First-principles data

PBEsol predicts that Ru2Pt [P-3m1] has a density of states N(E) averaged over approximately EF ± 0.2 eV of 1.023 states/eV per atom, a Fermi velocity averaged over the Fermi surface of 5.215 10⁵ m/s, an unscreened plasma energy averaged over polarisation directions of 8.143 eV, a Drude plasma frequency for light polarized in the basal plane of 8.956 eV, a ħω_p,c of 6.205 eV and a direction-averaged ρλ of 4.598 10⁻¹⁶ Ω m².
r2SCAN predicts that zinc-blende SnGe has a bulk modulus B of 55 GPa.
RPBE predicts that Pt4GeSi3 [Pm] has a ΔHf of -0.6 eV per atom.
rSCAN gives TiSiO4 [Cmmm] an average electron effective mass of 0.91 m0.
PBEsol predicts that defect chalcopyrite Ga2ZnSe4 [I-4] (+2% biaxial strain in the (001) plane, other dimensions held) has a mean NN distance of 2.441 angstrom, a shortest center-to-vertex distance in the Se coordination polyhedron of 2.434 angstrom and a largest Se–ligand distance in the first coordination shell of 2.477 angstrom.
LDA predicts that SbAlNP [P3m1] has a calculated band gap of 0.0 eV.
r2SCAN predicts that WHfO5 [Pmn2_1] (+1% biaxial strain in the (100) plane) has a largest Hf–ligand distance in the first coordination shell of 2.116 angstrom and an out-of-plane strain ε⊥ for the (100) orientation of -0.628 %.
MS2 gives HfSnO4 [I41/a] (at 8 GPa) an average volume per atom of 11 Å^3/atom.
PBE gives Zn2Co3C [P4_332] a ΔHf of 0.0 eV per atom.
PBEsol gives PtFe [R-3m] (remark: not the ground state) a lattice parameter a of 2.684 angstrom, a unit-cell parameter c of 25.72 angstrom, a ρ_calc of 15.58 g/cc, a mean NN distance of 2.555 angstrom, a shortest center-to-vertex distance in the Pt coordination polyhedron of 2.600 angstrom and a largest Pt–ligand distance in the first coordination shell of 2.876 angstrom. In experiments on PtFe (tetraferroplatinum, tetragonal, P4/mmm), the density is 15.16 g/cm³.
r2SCAN gives δ-WN [P-6m2] (+3% biaxial strain in the (0001) plane) a density of states N(E) averaged over approximately EF ± 0.2 eV of 0.515 states/eV per atom and a Fermi velocity averaged over the Fermi surface of 6.846 10⁵ m/s.
optB86b-vdW predicts that HfTi3Si4 [Pm] (-1% biaxial strain in the (001) plane) has a density of states N(E) averaged over approximately EF ± 0.2 eV of 0.301 states/eV per atom.
MACE-MPA-0 (machine-learned potential) gives Ruddlesden–Popper Nb2SrLi2O7 [I4/mmm] (-1.5% biaxial strain in the (001) plane) a total energy per atom referenced to zero strain of 5.162 meV/atom and an average in-plane normal stress (+ tensile, − compressive) of -4.521 GPa.
r²SCAN+D3(BJ) predicts that Mg3HgS2Se2 [Cmm2] has an average volume per atom of 25 Å^3/atom.
PBEsol gives AlGaSc2S6 [R3] (-2% uniaxial strain along [0001]) a lattice parameter a of 6.328 angstrom, a unit-cell parameter c of 16.45 angstrom, a ρ_calc of 3.310 g/cc, a mean NN distance of 2.406 angstrom, a shortest center-to-vertex distance in the Ga coordination polyhedron of 2.378 angstrom and a largest Ga–ligand distance in the first coordination shell of 2.606 angstrom.
PBE predicts that CrTaC2 [P-6m2] has a ΔHf of -0.1 eV per atom.
PBE predicts that Cd2SeSO8 [Amm2] (-0.8% biaxial strain in the (001) plane) has an average electron effective mass of 0.40 m0.
LDA predicts that SnPb2S2Se [Imm2] (+3% biaxial strain in the (001) plane) has a calculated band gap of 0.0 eV.
PET-OMat-S+D3(BJ) (machine-learned potential) predicts that GaInSb2 [Pmc2_1] has a bulk modulus B of 44 GPa.
rev-vdW-DF2 predicts that MoWS4 [P-6m2] (remark: without LO-TO splitting) has a maximum zone-center phonon frequency (no LO-TO splitting) of 460 cm⁻¹.
PBEsol predicts that InLi3N2 [I4_1/amd] (remark: without LO-TO splitting) has a maximum zone-center phonon frequency (no LO-TO splitting) of 915 cm⁻¹.
LDA predicts that SnVS4 [C2/m] has a density of states N(E) averaged over approximately EF ± 0.2 eV of 0.531 states/eV per atom and a largest on-site spin moment of 0.000 μB.
PBE predicts that Ni3Ho2Ge2 [Pmma] has a ΔHf of -0.6 eV per atom.
GW (G0W0@PBEsol) gives w-BN [P63mc] (-2.25% biaxial strain in the (0001) plane) a calculated band gap of 6.5 eV. When unstrained BN (h-BN, P63/mmc) is measured, the band gap is 5.9 eV (approximate).
LDA gives MgZn2O3 [P3m1] (+3% biaxial strain in the (0001) plane) a calculated direct band gap of 1.176 eV. Experiment gives MgZn2O3 (alloy, P63mc) a band gap of 3.99 eV (film, optical transmission).
SCAN predicts that CoPtB2 [P2_1/m] (on the lattice of FeCoB2) has a calculated band gap of 0.0 eV.
PET-OMat-S (machine-learned potential) predicts that Ta4CrC5 [R-3m] has a Hill-averaged shear modulus GH of 173.4 GPa, a Young's modulus (Voigt–Reuss–Hill average) of 430.6 GPa, an elastic constant C11 of 515.4 GPa, an elastic constant C12 of 165.4 GPa, an elastic constant C13 of 180.0 GPa and an elastic constant C33 of 428.4 GPa.
PET-MAD-S 1.6 (machine-learned potential) gives Cu2O [Pn-3m] (+0.8% biaxial strain in the (110) plane) an average volume per atom of 13 Å^3/atom. Experimentally, unstrained Cu2O (Pn-3m) has a volume of 12.97 Å³/atom (diffraction).
PET-OMat-S+D3(BJ) (machine-learned potential) predicts that Ga5Al3As2Sb6 [Pm] has an average volume per atom of 27 Å^3/atom.
PBE+D3(BJ) gives NbSeTe [P-6m2] a ρ_calc of 7.160 g/cc, a mean NN distance of 2.694 angstrom, a lattice parameter a of 3.495 angstrom, a unit-cell parameter c of 13.13 angstrom and an avg. NN distance at the Nb site (6 neighbors) of 2.694 angstrom.
PBE gives alpha-CsCl [Pm-3m] (+1.5% biaxial strain in the (001) plane, other dimensions held) a calculated band gap of 4.8 eV. When unstrained CsCl (Pm-3m) is measured, the band gap is 8.3 eV.
rSCAN gives Cu2PbS2 [I4/mmm] a calculated band gap of 0.3 eV.